Simulation summary

We ran HSE06 on S at the Cl position in rhombohedral Cl6 Cs1 I1 in R-3m (on 1 of 24 sublattice sites) (remark: doubtful) and found that its theoretical widest gap near the Fermi level is 1.606 eV.
When rhombohedral Cr3 Ge2 V3 in R32 is calculated with HSE06, the density of states within about 0.4 eV of the Fermi level is 0.379 states/eV per atom.
When the (001) surface of TiGeO4 in P21/c (9.8 Å film) is calculated with AM05, the ionization potential is 6.49 eV.
When Cr at the W position in orthorhombic Hf1 Si1 W1 in Pnma (on 1 of 8 sublattice sites) is calculated with MACE-MPA-0 (machine-learned potential), the substitution energy is 0.09 eV.
When a 2D sheet of trigonal H2 S2 Sr1 in P-3m1 (1-layer slab) is calculated with LDA, the electron effective mass is 0.46 m_e.
We ran PBEsol on SrAuBi2 in P4/nmm and found that its density of states within about 0.2 eV of the Fermi level is 0.526 states/eV per atom.
When P at the O position (site 4 of 4) in triclinic Cu1 K6 O8 Si2 in P-1 (on 1 of 16 sublattice sites) is calculated with vdW-DF-C09 (remark: doubtful: the moment doesn't fit the electron count, so bands are partly filled on this k-mesh), the net spin moment of the cell is 0.881 μB and the largest spin moment on one atom is 0.639 μB.
We ran TM on a sheet of NbMoS3Se in Cm (1 layer) and found that its ionization potential is 5.83 eV.
We ran PET-OMAD-S+D3(BJ) (machine-learned potential) on RhTeBr in C2/m (remark: doubtful: it relaxed to a cell whose proportions differ from the given one's by over 8%) and found that its bulk modulus is 56 GPa.
When α-uranic oxide(10-10) surface in P-3m1 (d_slab = 19.5 Å) is calculated with PBEsol, the electron affinity is 5.62 eV.
When monoclinic Hf2 Se3(010) surface in C2/c (d_slab = 11.1 Å) is calculated with PBEsol, the density of states within about 0.2 eV of the Fermi level is 0.541 states/eV per atom.
We ran DD-PBE0+SOC on a neutral Se-on-S antisite (site 3 of 3) in monoclinic Ge8 S3 Se4 Te1 in Pm (cell size N_atoms = 32) and found that its theoretical widest gap near the Fermi level is 1.101 eV and its theoretical gap between filled and empty levels is 1.101 eV.
We ran RS-DDH+SOC on IrI3 in C2/m and found that its theoretical band gap is 2.19 eV. When it is measured, the band gap is 1.49 eV (powder, 295 K, diffuse reflectance).
When orthorhombic Cu2 Hg1 Se2 Sn1 Te2 in Fmm2 is calculated with PBEsol, the density of states within about 0.4 eV of the Fermi level is 0.185 states/eV per atom.
When tetragonal Al2 Au1 Ba1 Ge1(100) surface in I4mm (d_slab = 8.9 Å) is calculated with r2SCAN+SOC, the surface energy is 0.91 J/m2.
When S at the Sn position in antiperovskite Sr3SnO (on 1 of 8 sublattice sites) is calculated with SevenNet-0 (machine-learned potential), the substitution energy is -0.73 eV.
When tetragonal ordered Zr0.75Ti0.25N(100) surface in I4/mmm (d_slab = 9.0 Å) is calculated with r2SCAN, the work function is 2.04 eV.
When a neutral vanadium-site vacancy (next to 8 V) in tetragonal Rh1 V8 in I4/mmm (27-atom supercell, Rh-rich conditions) is calculated with rev-vdW-DF2 (remark: doubtful: it includes the strain energy of another functional's geometry), the formation energy is 2.68 eV.
When a neutral Hf-site vacancy (site 1 of 2) in rhombohedral C5 Hf4 V1 in R-3m (30-atom host supercell, chemical potentials taken from the elemental phases) is calculated with MS-PBEl (remark: doubtful: it includes the strain energy of another functional's geometry), the formation energy is 9.47 eV.
When a (100)-oriented film of Nb1 Ni8 (parent-cubic {110} orientation, thickness of about 11 Å, with replacement of the outermost nickel by palladium) is calculated with PBEsol, the mean distance to the nearest neighbour is 2.459 Å, the height between the outermost atoms is 10.39 Å and the distance from a replaced site to the nearest atom of the rest of the film is 2.562 Å.
When tetragonal Ga2 Ti1 Zr2(101) surface in P4/mbm (d_slab = 8.3 Å) is calculated with r2SCAN (remark: doubtful), the work function is 3.64 eV.
When Nd substituting for La in rhombohedral LaGaO3 in R-3c (1 in 6) is calculated with HISS (remark: doubtful), the theoretical widest gap near the Fermi level is 6.486 eV. As measured, undoped LaGaO3 (Pnma) has a band gap of 4.4 eV.
We ran OFR2 on Fe at the Rh position in cubic Laves phase LaRh2 (on 1 of 16 sublattice sites) and found that its spin polarisation near the Fermi level is -10.51 %, its net spin moment of the cell is 3.017 μB and its largest spin moment on one atom is 2.768 μB.
We ran PBEsol on Sr2SiGeH12 in R-3m and found that its formation energy is -0.16 eV/atom.